| Formula | Symmetry | System | experiment | Functional | Remark | Result |
|---|---|---|---|---|---|---|
| beryllium (Be) | P6₃/mmc | - | shear modulus = 147 GPa, Young's modulus = 303 GPa (fiber), Poisson's ratio = 0.05 (isotropic), C11 = 288.8 GPa (hcp, single crystal, 298 K, adiabatic), C12 = 26.7 GPa (hcp, single crystal), C13 = 14 GPa (single crystal, 298 K, adiabatic) | rev-vdW-DF2 | - | shear modulus (isotropic average) 157 GPa; polycrystalline elastic modulus E 329 GPa; ν_iso 0.0493; elastic stiffness constant C11 306 GPa; elastic stiffness constant C12 25.0 GPa; elastic stiffness constant C13 13.7 GPa |
| corundum-type Mg₄Ta₂O₉ | - | geometry: r2SCAN | - | G₀W₀@r2SCAN, plus r2SCAN's shift by spin-orbit coupling | - | calculated energy band gap 6.88 eV |
| Ca(OH)2 | P-3m1 | - | - | PBE | - | ω_max(Γ) with LO-TO splitting 3713 cm-1 |
| Sr₂(VO)₃(SeO₃)₅ | Pnma | - | - | PBE0 | - | calculated energy band gap 4.86 eV |
| strontium azide (Sr(N₃)₂) | Fddd | - | - | r2SCAN0 | - | ε_∞ 2.73 |
| CdCl2-type ferrous chloride | - | - | - | PBE0 | - | calculated E_g^dir 4.41 eV |
| M'-yttrium tantalate | P2/c | - | volume = 12.22 Å³/atom (diffraction) | rev-vdW-DF2 | - | atomic volume 12.3 Å^3/atom |
| orthorhombic palladium monogermanide | - | - | volume = 15.75 Å³/atom (diffraction) | revTPSS | - | atomic volume 15.8 Å^3/atom |
| Cd₁₂Ge₁₇B₈O₅₈ | P4̄ | - | a = 14.928, c = 4.697 Å (293 K, diffraction) | r2SCAN+D3 | - | lattice parameter a 14.920 angstrom; c 4.692 angstrom |
| Ba₂V₄Te₃O₁₈ | C2/c | - | - | PBEsol | - | ΔE_f -2.16 eV/atom |
| sodium bromate (NaBrO₃) | P2₁3 | - | shear modulus = 16.68 GPa (cubic, single crystal, 298 K, Hill average of single-crystal constants, adiabatic, ultrasonic pulse), Poisson's ratio = 0.263 (cubic, single crystal, 300 K, Hill average of single-crystal constants, adiabatic, ultrasonic pulse), C11 = 54.5 GPa (cubic, single crystal, 298 K), C12 = 17 GPa (single crystal, 298 K, ultrasonic) | SCAN | - | shear modulus (isotropic average) 21.2 GPa; polycrystalline elastic modulus E 53.2 GPa; ν_iso 0.255; elastic stiffness constant C11 69.6 GPa; elastic stiffness constant C12 19.4 GPa; elastic stiffness constant C13 19.4 GPa |
| Pb₂NbO₂(SeO₃)₂Cl | P2₁ | geometry: r2SCAN | Pb2NbO2(SeO3)2Cl (monoclinic): band gap = 3.67 eV | G0W0 and the Bethe-Salpeter equation, for the lowest exciton, which may be dark or indirect | estimated for the indirect exciton, with the direct one at 3.87 eV | calculated optical bandgap 3.80 eV |
| chromium gallium carbide (Cr₂GaC) | P6₃/mmc | - | - | BEEF-vdW | - | ΔE_f -0.10 eV/atom |
| rhombohedral potassium iodate | - | - | KIO3 (P1): volume = 17.78 Å³/atom (diffraction) | revPBE | it relaxed far from the starting structure | atomic volume 21.6 Å^3/atom |
| tetragonal gamma-lithium aluminate | - | - | LiAlO2 (phase not stated): Debye temperature = 676 K (calorimetric, low-temperature heat capacity) | B3LYP | - | characteristic Debye temperature Θ 719 K |
| Rb₄Ge(P₂Se₆)₂ | Pca2₁ | - | volume = 30.18 Å³/atom (293 K, diffraction) | LAK | - | atomic volume 31.8 Å^3/atom |
| delafossite silver gallium oxide | R3̄m | - | - | PBE+D3 | - | elastic stiffness constant C33 413 GPa; elastic stiffness constant C44 14.3 GPa; elastic stiffness constant C66 75.6 GPa |
| Ruddlesden-Popper Ba₂ZrS₄ | - | r2SCAN+rVV10 optimized structure | - | G₀W₀@r2SCAN, plus r2SCAN's shift by spin-orbit coupling | - | calculated energy band gap 1.77 eV |
| LuRh₂ Laves phase | - | - | volume = 16.99 Å³/atom (diffraction) | rev-vdW-DF2 | - | atomic volume 17.0 Å^3/atom |
| Tl-2212 (Tl₂Ba₂CaCu₂O₈) | I4/mmm | - | a = 3.855 Å (Tl-2212, tetragonal) | rev-vdW-DF2 | - | lattice parameter a 3.853 angstrom; c 29.925 angstrom |
| Ti2GaN | P63/mmc | - | a = 3 Å (hexagonal) | optB88-vdW | - | lattice parameter a 3.014 angstrom; c 13.259 angstrom |
| CsErZnTe₃ | Cmcm | - | a = 4.36, b = 16.706, c = 11.534 Å (153 K, diffraction, on the paper's own axes) | optB86b-vdW | - | lattice parameter a 4.354 angstrom; lattice parameter b 16.703 angstrom; c 11.525 angstrom |
| Ta₄AlC₃ | P6₃/mmc | - | - | LAK | - | ΔE_f -0.52 eV/atom |
| 1T-hafnium ditelluride | - | - | - | r²SCAN | - | characteristic Debye temperature Θ 135 K |
| chalcopyrite zinc germanium arsenide | I4̄2d | - | - | revPBE | - | B_0 55 GPa |
| szomolnokite (FeSO₄·H₂O) | C2/c | - | volume = 10.12 Å³/atom (193 K, diffraction) | HSEsol | - | atomic volume 10.0 Å^3/atom |
| CsBa₂SnS₄Cl | P2₁/c | - | - | PBE+D3 | - | lattice parameter a 9.983 angstrom; lattice parameter b 8.839 angstrom; c 12.503 angstrom; crystallographic angle β 90.96 ° |
| CaZn₂P₂ | P3̄m1 | geometry: r2SCAN | - | G₀W₀@r2SCAN, plus r2SCAN's shift by spin-orbit coupling | - | calculated E_g^dir 2.03 eV |
| gamma-copper(I) iodide | F4̄3m | - | bulk modulus = 35.5 GPa | optB86b-vdW | - | B_0 44 GPa |
| Cs2ZnGe3Se8 | P212121 | - | - | PBE | - | ΔE_f -0.66 eV/atom |
| molybdenum tribromide (MoBr₃) | Pmmn | - | a = 6.077, b = 11.442, c = 6.605 Å (X-ray diffraction, on the paper's own axes) | r²SCAN | - | lattice parameter a 6.191 angstrom; lattice parameter b 11.838 angstrom; c 6.842 angstrom |
| Sc₃CrO₆ | R3̄ | - | - | MS2 | - | atomic volume 11.3 Å^3/atom |